DFT results

SnBiSbSe4 (space group R3m) by LDA => volume 26.2 Å³ per atom
PtPd2 (space group I4/mmm), under uniaxial strain of +1% in the [100] direction by SevenNet-0 (machine-learned potential) => volume 15.6 Å³ per atom
InGaSb2 (space group F-43m) by PET-MAD-S 1.6 (machine-learned potential) => volume 32.0 Å³ per atom
Sn2CSi5 (space group Cmm2) by GGA-PBEsol => volume 20.2 Å³ per atom
cubic TiC by GFN1-xTB (tight binding) => volume 9.8 Å³ per atom [experimental value: volume 10.13 Å³/atom (diffraction)]
KSrZrNbO6 (space group P4/nmm) by GGA-PBEsol => volume 13.4 Å³ per atom
ordered Cd0.5Hg0.5Te (space group P3m1), biaxial ε∥ = +1%, (0001) plane by GGA-PBEsol => volume 34.9 Å³ per atom
ReO3-type AlF3 by r²SCAN => volume 11.8 Å³ per atom [experimental value: AlF3 (R-3c): volume 10.90 Å³/atom (diffraction)]
clinopyroxene-type LiVO3, under uniaxial strain of +3% in the [001] direction by PET-MAD-S 1.6 (machine-learned potential) => volume 11.7 Å³ per atom
In2Al3P3As2 (space group R3m), biaxial ε∥ = +0.8%, (0001) plane by PET-OMAD-S (machine-learned potential) => volume 23.6 Å³ per atom
TaNbO5 (space group Pmc21), biaxial ε∥ = -1.5%, (001) plane by GGA-PBEsol => volume 16.8 Å³ per atom
ordered ZnS0.8Se0.2 (space group I-4m2) by Stillinger-Weber (force field) => volume 20.4 Å³ per atom
In2AlSb3 (space group I-4m2) by GGA-PBEsol => volume 32.7 Å³ per atom
ordered Zr0.5Hf0.5O2 (space group R-3m) by MACE-MPA-0 (machine-learned potential) => volume 11.2 Å³ per atom
CSi3 (space group R3m) by MACE-MPA-0 (machine-learned potential) => volume 14.5 Å³ per atom
α-quartz SiO2 (space group P3221), +1% uniaxial strain along [0001] by non-SCC DFTB (tight binding) => volume 12.4 Å³ per atom [experimental value: unstrained SiO2 (P3121): volume 12.58 Å³/atom (diffraction)]